{"formula": "LiZnPS4", "sg": "I-4", "case": "at 0.5 GPa", "xc": "HSE06@PBE", "computed Eg (direct) [eV]": 4.179}
{"formula": "hexagonal BN", "sg": "P63/mmc", "case": "NiAs-type before relaxation", "xc": "rev-vdW-DF2", "enthalpy of formation [eV/atom]": 0.41, "lab value": "BN (hexagonal, P63/mmc): formation enthalpy = -254.4 kJ/mol (298 K)"}
{"formula": "monoclinic PbHg3Se2Te2", "sg": "Pm", "xc": "LDA", "volume [Å³ per atom]": 31.4}
{"formula": "TaNbV4", "sg": "F-43m", "xc": "SevenNet-0 (machine-learned potential)", "lowest zone-center optical phonon frequency (negative if imaginary) [cm-1]": 79.26}
{"formula": "tetragonal HfZrIr6B", "sg": "P4mm", "xc": "SevenNet-0 (machine-learned potential)", "elastic constant C44 [GPa]": 55.03}
{"formula": "cubic MgCdIn4O8", "sg": "F-43m", "case": "-2% [110] uniaxial strain", "xc": "PBEsol", "remark": "doubtful", "hole conductivity effective mass (directional harmonic mean) [m_0]": 3.175}
{"formula": "FeSi-type OsSi", "sg": "P213", "xc": "PBE", "remark": "without LO-TO splitting", "highest optical phonon frequency at Γ [cm-1]": 469}
{"formula": "tetragonal Rb3K3Au2O2", "sg": "P-4m2", "case": "uniaxial [110] strain of +2.4%, laterally clamped", "xc": "SevenNet-l3i5 (machine-learned potential)", "ΔE vs. the undeformed cell [meV/atom]": 1.724, "uniaxial stress (tension positive) [GPa]": 0.693}
{"formula": "trigonal Ag2InScO4", "sg": "P-3m1", "case": "biaxial ε∥ = +2%, (0001) plane", "xc": "optB88-vdW", "computed Eg (direct) [eV]": 1.612}
{"formula": "cubic ordered In0.75Al0.25P", "sg": "P-43m", "case": "biaxial ε∥ = +2.4%, (001) plane", "xc": "WC", "conduction-band effective mass [m_0]": 0.09}
{"formula": "tetragonal ordered Si0.5Ge0.25Sn0.25", "sg": "P-4m2", "case": "(110)-plane biaxial strain: +1%, cell clamped out of plane", "xc": "PET-MAD-S 1.6 (machine-learned potential)", "lowest zone-center optical phonon frequency (negative if imaginary) [cm-1]": 89.71}
{"formula": "tetragonal Al2GaBAs4", "sg": "P-42m", "xc": "PBEsol", "hole conductivity effective mass (directional harmonic mean) [m_0]": 0.177}
{"formula": "orthorhombic Cd3F2Br2Cl2", "sg": "Fmmm", "case": "-1% [001] uniaxial strain", "xc": "LDA", "ΔE vs. the undeformed cell [meV/atom]": 0.523, "uniaxial stress (tension positive) [GPa]": -0.633}
{"formula": "rhombohedral Nb3Mo3CoAg", "sg": "R3", "xc": "MACE-MPA-0 (machine-learned potential)", "enthalpy of formation [eV/atom]": 0.14}
{"formula": "Fe3Sb4O6F6", "sg": "I-43m", "xc": "r2SCAN", "net magnetic moment μ [Bohr magnetons per atom]": 0.64}
{"formula": "rhombohedral Ta2Nb2C3Si", "sg": "R3m", "case": "+1.5% [0001] uniaxial strain", "xc": "MACE-MPA-0 (machine-learned potential)", "volume [Å³ per atom]": 12.8}
{"formula": "trigonal Tl2Ga2Se3Te", "sg": "P3m1", "xc": "PBE+D3(BJ)", "volume [Å³ per atom]": 28.6}
{"formula": "monoclinic ZrPdS4", "sg": "P2/m", "case": "biaxial ε∥ = +2.4%, (100) plane", "xc": "B3LYP", "computed Eg (direct) [eV]": 1.515}
{"formula": "GeP", "case": "ultrathin sheet, ε_biax = -0.5% in plane", "xc": "PBE0@PBE", "valence band maximum below the vacuum level [eV]": 6.35}
{"formula": "rhombohedral KLiTa2O6", "sg": "R3m", "xc": "PBE", "remark": "doubtful", "hole conductivity effective mass (directional harmonic mean) [m_0]": 2.224}
{"formula": "InN", "sg": "F-43m", "case": "+1.5% uniaxial strain along [110]", "xc": "GFN1-xTB (tight binding)", "volume [Å³ per atom]": 17.5, "lab value": "unstrained InN (P63mc): volume = 15.39 Å³/atom (diffraction)"}
{"formula": "orthorhombic Hf3Co4Ni2Si6", "sg": "F222", "xc": "PBEsol", "N(E) within ~0.4 eV of EF [states/eV per atom]": 0.625}
{"formula": "trigonal CoNiCu", "sg": "P3m1", "xc": "EAM (force field)", "incompressibility [GPa]": 155}
{"formula": "hexagonal ordered W0.5Mo0.5S2", "sg": "P-6m2", "case": "-1% [11-20] uniaxial strain", "xc": "PBE+D3(BJ)", "hole conductivity effective mass (directional harmonic mean) [m_0]": 0.697, "ΔE vs. the undeformed cell [meV/atom]": 1.361, "uniaxial stress (tension positive) [GPa]": -2.395}
{"formula": "monoclinic AgCrTiS4", "sg": "P2/m", "xc": "PBEsol", "volume [Å³ per atom]": 18.0}
{"formula": "MoSeTe", "case": "ultrathin sheet, uniaxial strain εyy = +2.4%, y in-plane and ⊥ shortest lattice vector", "xc": "HSE06@PBE", "valence band maximum below the vacuum level [eV]": 5.13}
{"formula": "trigonal HfGe2SiO8", "sg": "P3m1", "xc": "HSE06", "computed band-gap energy [eV]": 5.12}
{"formula": "rhombohedral Sc2O3", "sg": "R-3c", "case": "at p = 10 GPa", "xc": "PBEsol", "computed band-gap energy [eV]": 4.23, "lab value": "Sc2O3 (Ia-3) at ambient pressure: band gap = 5.9 eV (single crystal)"}
{"formula": "MgCdTe2", "sg": "P-4m2", "case": "-2.4% uniaxial strain along [001]", "xc": "PBE+D3", "computed band-gap energy [eV]": 1.36}
{"formula": "rhombohedral MgMn4O8", "sg": "R-3m", "xc": "PBEsol", "N(E) within ~0.4 eV of EF [states/eV per atom]": 0.378, "DOS spin polarization near EF [%]": -93.63, "largest atomic spin magnetic moment [μ_B]": 2.431}
{"formula": "monoclinic Au4N3Br3", "sg": "C2", "xc": "PET-MAD-S 1.6 (machine-learned potential)", "enthalpy of formation [eV/atom]": 0.85}
{"formula": "cubic ordered Al0.75Ga0.25N", "sg": "Pm-3m", "case": "biaxial ε∥ = +2.25%, (001) plane", "xc": "PBEsol", "ΔE vs. the undeformed cell [meV/atom]": 11.06, "avg. in-plane stress (+ = tension) [GPa]": 8.841}